## orthorhombic CoH<sub>3</sub>Zr (Cmcm, no. 63), Ni dopant on a Co site, 25% Ni
PBEsol results
DOS within ~0.4 eV of E<sub>F</sub>: 0.412 states/eV per atom
spin polarization around the Fermi energy: -4.03 %
maximum site-projected spin moment: 0.421 μ_B

## monoclinic NbO<sub>10</sub>Ta<sub>2</sub>V (Pm, no. 6)
r2SCAN results
directionally averaged hole effective mass (harmonic mean): 1.815 m_0

## hexagonal ordered FeSn<sub>0.5</sub>Ge<sub>0.5</sub> (P-6m2, no. 187)
PBEsol results
DOS within ~0.4 eV of E<sub>F</sub>: 0.889 states/eV per atom
spin polarization around the Fermi energy: -46.04 %
maximum site-projected spin moment: 1.517 μ_B

## rhombohedral ordered CdS<sub>0.8</sub>Te<sub>0.2</sub> (R3m, no. 160), (11-20) facet, 6.3 Å film
PBEsol results
EA: 4.1 eV

## trigonal ordered Sc<sub>0.5</sub>Al<sub>0.5</sub>N (P3m1, no. 156), neutral interstitial Sc, 36-atom cell, from the pure elements
PET-OMat-S (machine-learned potential) results
ΔE<sub>f</sub>: 4.5 eV

## AuSn2 (Fm-3m), (111) surface, 15.3 Å film
PBE results
remark: doubtful: it includes the strain energy of another functional's geometry
surface energy γ: 0.3 J/m²

## hexagonal GaS (P6<sub>3</sub>mc, no. 186), sheet, 3 layers
r²SCAN+rVV10 results
computed minimum direct band gap: 2.429 eV
measured: bulk GaS (P63/mmc): smallest direct gap = 2.83 eV (single crystal, 298 K, E0 reflection peak at zone centre, possibly excitonic, same for both polarizations)

## HfSiO (P4/nmm), (100) surface, 8.2 Å film
PBEsol results
E<sub>vac</sub> − E<sub>F</sub>: 4.3 eV

## trigonal GeIr<sub>2</sub>Pd<sub>2</sub>Si (P3m1, no. 156), (11-20) facet, 4.1 Å film
PBE results
surface energy γ: 1.6 J/m²

## c-BN, (110) facet, 9.0 Å film
PBE results
nearest-neighbor distance averaged over all atoms: 1.525 Å
extent of the slab's atomic coordinates along the surface normal: 7.673 Å
closest atom–atom distance: 1.458 Å

## orthorhombic O<sub>5</sub>Ta<sub>2</sub> (Cmmm, no. 65), Mo dopant on a Ta site, 1 in 8
r2SCAN results
remark: doubtful: it includes the strain energy of another functional's geometry
substitution energy: 3.9 eV

## Cd2ZnSeTe2 (Imm2), Mg substituting for Zn, 1 in 5
PBEsol results
lattice parameter a: 4.399 Å
b-axis lattice constant: 4.423 Å
cell parameter along the c axis: 18.71 Å
average nearest-neighbor distance at the 4-coordinate dopant site: 2.700 Å
lattice volume change on a per-atom basis: 1.052 %

## GeSi5 (C2/m)
r2SCAN results
remark: doubtful: it includes the strain energy of another functional's geometry
E<sub>form</sub>: 0.0 eV/atom

## pyrite-type CdS<sub>2</sub>, (001) facet, 15.7 Å film
PBEsol results
nearest-neighbor distance averaged over all atoms: 2.267 Å
extent of the slab's atomic coordinates along the surface normal: 14.00 Å
closest atom–atom distance: 2.080 Å

## rocksalt BrLi
SCAN results
computed electronic band gap: 6.1 eV
measured: band gap = 7.95 eV (NaCl structure)

## cubic TaW (Pm-3m, no. 221), (110) facet, 6.9 Å film
WC results
DOS within ~0.2 eV of E<sub>F</sub>: 0.925 states/eV per atom

## graphite (C) (P6<sub>3</sub>/mmc, no. 194), substitutional O atom (site 1 of 2), under +3% of biaxial strain in the (0001) plane, 1 in 48
r²SCAN+rVV10 results
remark: doubtful: the cell's symmetry or starting geometry may have kept it from a lower structure
substitution energy: 3.0 eV

## cubic Cs<sub>2</sub>F<sub>6</sub>Pd (Fm-3m, no. 225), Pt dopant on a Pd site, 1 in 4
PBEsol results
lattice parameter a: 8.958 Å
average nearest-neighbor distance at the 6-coordinate dopant site: 1.944 Å
lattice volume change on a per-atom basis: 0.182 %

## CdSnS2 (R3m), sheet, 2 layers
PBE+D3(BJ) results
directionally averaged hole effective mass (harmonic mean): 0.273 m_0

## orthorhombic Al<sub>2</sub>As<sub>2</sub>BSb (Imm2, no. 44)
PBEsol results
volume per atom: 21 A^3/atom

## fcc Ir (Fm-3m), neutral Ir vacancy, 27-atom cell, from the pure elements
r2SCAN results
remark: doubtful
ΔE<sub>f</sub>: 2.2 eV
measured: Ir (Fm-3m): vacancy formation energy = 1.97 eV

## WSSe (R3m), sheet, 3 layers
PET-OMAD-S+D3(BJ) (machine-learned potential) results
cleavage energy: 1.0 J/m²

## rhombohedral Ge<sub>2</sub>SbV (R3m, no. 160), (11-20) facet, 3.6 Å film
PBEsol results
DOS within ~0.2 eV of E<sub>F</sub>: 0.734 states/eV per atom

## WMoTe4 (Pmmn), sheet, 2 layers
rVV10 results
nearest-neighbor distance averaged over all atoms: 2.765 Å
height difference Δz between the highest and lowest atoms: 10.78 Å
average interlayer spacing: 7.125 Å

## Si3Ge9N16 (P1), Al substituting for Ge (site 2 of 9), 1 in 9
PBE results
remark: doubtful: the moment doesn't fit the electron count, so bands are partly filled on this k-mesh
computed maximum bandgap in the neighbourhood of the Fermi energy: 2.850 eV
computed HOMO-LUMO energy gap ΔE<sub>HL</sub>: 0.000 eV

## HfZrO4 (C2/m), Sb substituting for Zr, 25% Sb
LDA results
cell spin magnetic moment: 0.971 μ_B
maximum site-projected spin moment: 0.234 μ_B

## YBiI6 (R3)
PBE+D3(BJ) results
E<sub>form</sub>: -1.3 eV/atom

## monoclinic ordered Ge<sub>0.4375</sub>Si<sub>0.5625</sub> (Pm, no. 6), Al dopant on a Si site (site 5 of 9), 1 in 18
PBE results
remark: doubtful: it includes the strain energy of another functional's geometry
substitution energy: 0.6 eV

## monoclinic MoSi<sub>6</sub>W<sub>2</sub> (C2/m, no. 12), (100) facet, 11.8 Å film
PBE results
E<sub>vac</sub> − E<sub>F</sub>: 4.5 eV

## IPZr, sheet
PBE results
remark: doubtful
IP: 6.5 eV

## InBi (P63/mmc), (10-10) surface, 7.2 Å film
PBEsol results
E<sub>vac</sub> − E<sub>F</sub>: 4.3 eV

## orthorhombic LaO<sub>4</sub>Ta
MACE-MPA-0 (machine-learned potential) results
volume per atom: 14 A^3/atom
measured: volume = 13.70 Å³/atom (diffraction)